Calculated properties

We ran WC on Mo2Si [I4/mcm] (+5.4% shear strain between [100] and [001]) and found that its computed bandgap is 0.0 eV.

We ran DFT-r2SCAN on Ac1 Cs2 La1 S1 Se3 [Pm, #6] and found that its mean atomic volume is 37 Å3/atom.

We ran DFT-PBEsol on L10 CoPt [P4/mmm] and found that its near-Fermi-level density of states (DOS, window half-width ≈ 0.2 eV) is 1.093 states/eV per atom, its average band velocity magnitude at E_F is 3.960 10⁵ m/s, its spin polarization around the Fermi energy is -61.43 % and its maximum local spin moment is 1.864 Bohr magnetons. Experimentally, it has an ordered moment of 1.7 μB (for Co, on a powder).

We ran DFT-PBEsol on Rh3 Y2 Zr1 [P-3m1, #164] and found that its lowest zone-centre optic mode frequency (negative when imaginary) is 79.92 cm-1, its ρ_ab (phonon-limited, 300 K) is 20.31 μΩ cm, its c-axis electron-phonon resistivity at room temperature is 22.04 μΩ cm, its EPC constant λ is 0.437 and its mean free path l_e of conduction electrons at room temperature is 6.825 nm.

When Cu1 Ir1 Pd1 Ti1 [F-43m, #216] is calculated with rMS-RPBEl, the formation energy is -0.5 eV atom⁻¹.

We ran PET-OMat-S (machine-learned potential) on Al2 B1 La1 Ru2 [P4/mmm, #123] and found that its mean atomic volume is 17 Å3/atom. Experiment gives it a volume of 16.73 Å³/atom (295 K, diffraction).

We ran DFT-HSE06 on Bi1 Mo1 N3 [Cmcm, #63] (-3% biaxial strain in the (001) plane, other dimensions held) and found that its computed bandgap is 1.0 eV.

When Br4 Ra1 Sr1 [R-3m, #166] (+3% biaxial strain in the (0001) plane) is calculated with M08-SO, the computed lowest direct bandgap is 6.587 eV.

When germanium monosulfide (GeS) [Cmc21, #36] is calculated with DFT-HSE06, the computed bandgap is 1.4 eV. As measured, GeS (orthorhombic, Pnma) has a band gap of 1.65 eV (direct).

When Au1 Pd2 Pt1 [P4/mmm, #123] is calculated with DFT-PBEsol, the D_calc is 16.48 g/cm3, the average nearest-neighbor distance ⟨d_NN⟩ is 2.756 Å, the lattice parameter a is 2.783 Å, the unit-cell parameter c is 7.869 Å and the avg. NN distance at the Pt site (12 neighbors) is 2.759 Å.

We ran PET-OMAD-S (machine-learned potential) on Ba1 In2 Te4 [P4/nbm, #125] and found that its incompressibility is 22 GPa.

We ran DFT-PBEsol on lanthanum ditelluride (LaTe2) [Pmmn, #59] (on the lattice of LaSe2) and found that its near-Fermi-level density of states (DOS, window half-width ≈ 0.4 eV) is 0.199 states/eV per atom.

We ran PET-MAD-S 1.6 (machine-learned potential) on Hf3NbAl2C2 [P3m1] and found that its incompressibility is 140 GPa.

We ran SevenNet-0 (machine-learned potential) on Ga2 Ge1 Mg1 N4 [Pm, #6] and found that its Hill-averaged shear modulus G_H is 80.00 GPa, its VRH-averaged elastic modulus E is 206.0 GPa, its Hill-averaged Poisson ratio is 0.287, its longitudinal wave velocity of the polycrystalline aggregate is 7.253 km/s, its transverse acoustic velocity v_T in polycrystalline form is 3.962 km/s and its θ_D^el is 576.0 K.

When Co1 Nb1 Pd1 [Imm2, #44] is calculated with DFT-HSE06 (remark: doubtful), the incompressibility is 211 GPa.

When Ag3 Sb1 [Pmmn, #59] (+2.25% biaxial strain in the (010) plane) is calculated with DFT-r2SCAN, the lattice parameter a is 4.994 Å, the b lattice parameter is 5.856 Å, the unit-cell parameter c is 5.443 Å, the D_calc is 9.291 g/cm3, the average nearest-neighbor distance ⟨d_NN⟩ is 2.917 Å and the shortest Ag–neighbor distance in the first coordination shell is 2.905 Å. When Ag3 Sb1 (Pmmn) is measured, a = 4.85, b = 5.99, c = 5.24 Å (diffraction, on the paper's own axes). When unstrained Ag3 Sb1 (dyscrasite) is measured, the density is 9.74 g/cm³ (natural mineral).

When Ag1 Ga2 Li1 S4 [I-4, #82] is calculated with DFT-HSE06, the computed bandgap is 3.2 eV.

We ran HSE06+D3 on Br1 O1 Sr1 [C2/m, #12] (at 6 GPa) and found that its computed lowest direct bandgap is 4.663 eV.

We ran DFT (LDA) on ordered Zn0.2Cd0.8S0.4Se0.6 [R3m, #160] (+2% biaxial strain in the (0001) plane) and found that its E_strain is 5.451 meV/atom and its average in-plane stress (σ_xx + σ_yy)/2 (tensile > 0) is 1.874 GPa.

When F4 O2 Rb2 S1 [I4/mmm, #139] is calculated with DFT-r2SCAN (remark: without LO-TO splitting), the highest optical phonon frequency at Γ is 1165 cm-1.

We ran DFT-PBEsol on Hf1 O4 Sn1 [Pmn21, #31] and found that its θ_D^el is 474.8 K.

We ran vdW-DF on Sc3IrRuTl [I4/mmm] and found that its near-Fermi-level density of states (DOS, window half-width ≈ 0.4 eV) is 0.400 states/eV per atom.

When Li2CdSiSe2Te2 [Fmm2] is calculated with DFT (LDA) (remark: doubtful), the electron band mass is 0.23 m0.

When ordered ZnSe0.25Te0.75 [I-42m, #121] is calculated with DFT (LDA), the formation energy is -0.4 eV atom⁻¹.

We ran DFT-HSE06 on Hf3 O1 Ta1 [Pm-3m, #221] and found that its computed bandgap is 0.0 eV.

When F1 Sc1 Se1 [P63/mmc, #194] is calculated with DFT-PBEsol, the formation energy is -2.5 eV atom⁻¹.

We ran DFT-r2SCAN on Rb2PdF2Br2 [Pmm2] and found that its mean electronic dielectric constant ε_∞ is 2.723 and its static refractive index n(0) averaged over directions is 1.650.

When Al3 La4 Ni1 [Pmm2, #25] (on the lattice of La4NiGa3) is calculated with WC, the near-Fermi-level density of states (DOS, window half-width ≈ 0.2 eV) is 1.057 states/eV per atom.

We ran DFT-HSE06 on As4 Ca3 Ga2 [C2/c, #15] (on the lattice of Ca3Ga2P4) and found that its computed bandgap is 1.2 eV.

When Ge2Sn4Se5Te [P3m1] (-1.5% biaxial strain in the (11-20) plane, other dimensions held) is calculated with DFT-HSE06, the computed lowest direct bandgap is 0.406 eV.

We ran DFT-r2SCAN on Al1 Ir3 Ta1 [Cmcm, #63] (remark: without LO-TO splitting) and found that its highest optical phonon frequency at Γ is 340 cm-1.

When barium arsenide (Ba3As2) [P-3m1, #164] is calculated with DFT-HSE06, the computed bandgap is 0.9 eV.